K<sub>2</sub>Na<sub>2</sub>V<sub>2</sub>O<sub>5</sub> [P2<sub>1</sub>/c, No. 14] by DFT-r2SCAN → maximum local spin moment 1.760 Bohr magnetons
ordered MgS<sub>0.875</sub>Se<sub>0.125</sub> [P3m1, No. 156] by DFT-PBEsol → heat of formation -1.4 eV per atom
PbZnS<sub>2</sub> [Cm, No. 8], +0.75% (010) biaxial strain by DFT-PBEsol → longest Zn bond length in the first coordination shell 2.265 Å, ε<sub>⊥</sub> (normal to the (010) plane) -0.306 %
HfNbMo<sub>2</sub> [P2/m, No. 10] by PET-MAD-S 1.6 (machine-learned potential) → cell volume per atom 17 Å³/atom
GeSi9 [Imm2] by PET-OMAD-S (machine-learned potential) → arithmetic mean of the Voigt and Reuss shear moduli 49.35 GPa, VRH Young's modulus 124.2 GPa, Poisson's ratio (Voigt–Reuss–Hill average) 0.258, empirically estimated Vickers hardness 7.452 GPa, longitudinal wave velocity of the polycrystalline aggregate 7.534 km/s, transverse elastic wave velocity in the polycrystal 4.302 km/s
SnGeSi<sub>2</sub>O<sub>8</sub> [P3, No. 143], under an applied pressure of 6 GPa by DFT-PBE → cell volume per atom 17 Å³/atom
rutile titanium dioxide [P4<sub>2</sub>/mnm, No. 136] by GFN1-xTB (tight binding) → E − E(P3121) -118.0 meV/atom
Ga<sub>2</sub>AlN<sub>3</sub> [P3m1, No. 156] by r2SCAN+D3(BJ) → calculated minimum vertical band gap 2.857 eV; vs lab value: Ga2AlN3 (alloy, P63mc): band gap 4.09 eV (film, photoluminescence peak)